SrAuBi [P-6m2]; rMS-RPBEl; DOS near E_F (about ±0.2 eV) 0.271 states/eV per atom; average v_F 3.940 10⁵ m/s
Al5P3AsSb [#160]; DFT-PBEsol (remark: doubtful: the gap is so narrow that the bands may be crossed or inverted); computed bandgap energy 0.0 eV
Mg2Ti [#191]; DFT-PBEsol; second-order elastic constant C13 25.40 GPa; second-order elastic constant C33 118.8 GPa; second-order elastic constant C44 18.95 GPa; ħω_p (directional average) 3.424 eV; Drude plasma frequency for light polarized in the basal plane 2.883 eV; c-axis unscreened plasma energy 4.305 eV
WC-type ZrTe, uniaxially strained by -1.5% along [11-20]; DFT-r2SCAN; a 3.803 angstrom; c lattice constant 3.886 angstrom; mass density 7.538 g/cc; mean NN distance 2.921 angstrom; minimum first-shell distance around Zr 2.921 angstrom; maximum distance from Zr to its first-shell neighbors 2.930 angstrom; vs lab value: unstrained ZrTe (P-6m2): a = 3.76, c = 3.86 Å (diffraction)